Compound	Space group	Case	experimental value	Theory	Remark	Result
MgSc₆SnN₈	P4̄2m	Bi substituting for Sn, on 1 of 4 sublattice sites	-	PBEsol	-	computed width of the largest electronic gap close to EF 1.126 eV; computed gap between the highest occupied and lowest unoccupied levels 0.042 eV
K₂AuSb	Cmcm	neutral Au-on-K antisite, supercell of 32 atoms	-	PBEsol	-	computed width of the largest electronic gap close to EF 0.917 eV; computed gap between the highest occupied and lowest unoccupied levels 0.917 eV
stannite Cu₂CdSnS₄	-	Pb substituting for Cu, on 1 of 8 sublattice sites	undoped Cu2CdSnS4 (I-42m): band gap 1.38 eV	HSE06	-	computed width of the largest electronic gap close to EF 0.901 eV; computed gap between the highest occupied and lowest unoccupied levels 0.000 eV
CaGe₃S₄	Pm	-	-	HSE12s	-	computed width of the largest electronic gap close to EF 1.015 eV; computed gap between the highest occupied and lowest unoccupied levels 1.015 eV
ordered GaSe₀.₃₇₅S₀.₆₂₅	P3m1	neutral S vacancy (site 2 of 5), supercell of 48 atoms	-	DD-r2SCANH	-	computed width of the largest electronic gap close to EF 1.442 eV; computed gap between the highest occupied and lowest unoccupied levels 1.442 eV
AgTaCl₆	R3̄	Ni substituting for Ag, on 1 of 4 sublattice sites	-	HSE06	-	computed width of the largest electronic gap close to EF 2.822 eV; computed gap between the highest occupied and lowest unoccupied levels 0.000 eV; M_tot per cell 1 μ_B; highest spin magnetic moment among all atomic sites 1.630 μ_B
Cu₂CoGeS₄	I4̄2m	Al substituting for Ge, on 1 of 4 sublattice sites	-	HSE06	not the ground state; doubtful: the moment doesn't fit the electron count, so bands are partly filled on this k-mesh	computed width of the largest electronic gap close to EF 1.199 eV; computed gap between the highest occupied and lowest unoccupied levels 0.000 eV; M_tot per cell 12 μ_B; highest spin magnetic moment among all atomic sites 2.506 μ_B
hexagonal InGaO₃	P6₃/mmc	-	InGaO3 (β-Ga2O3 type, C2/m): band gap 3.3 eV (approximate)	DD-r2SCANH	-	computed width of the largest electronic gap close to EF 4.170 eV; computed gap between the highest occupied and lowest unoccupied levels 4.170 eV
K₂MgSnTe₄	I4̄2m	neutral Mg vacancy, supercell of 32 atoms	-	MGGAC	-	computed width of the largest electronic gap close to EF 1.208 eV; computed gap between the highest occupied and lowest unoccupied levels 0.249 eV
ordered AgTe₀.₅S₁.₅	Cc	Se substituting for S (site 3 of 3), 16.7% Se substitution	-	mTASK	-	computed width of the largest electronic gap close to EF 2.249 eV; computed gap between the highest occupied and lowest unoccupied levels 2.249 eV
In₂Al₂NP₃	P3m1	neutral In vacancy (next to 3 N and 1 P), supercell of 32 atoms	-	HSE06	doubtful: the moment doesn't fit the electron count, so bands are partly filled on this k-mesh	computed width of the largest electronic gap close to EF 0.956 eV; computed gap between the highest occupied and lowest unoccupied levels 0.000 eV; M_tot per cell 2 μ_B; highest spin magnetic moment among all atomic sites 0.612 μ_B
Sn₆GeSi₅	P3m1	-	-	r2SCAN0	doubtful	computed width of the largest electronic gap close to EF 0.778 eV; computed gap between the highest occupied and lowest unoccupied levels 0.778 eV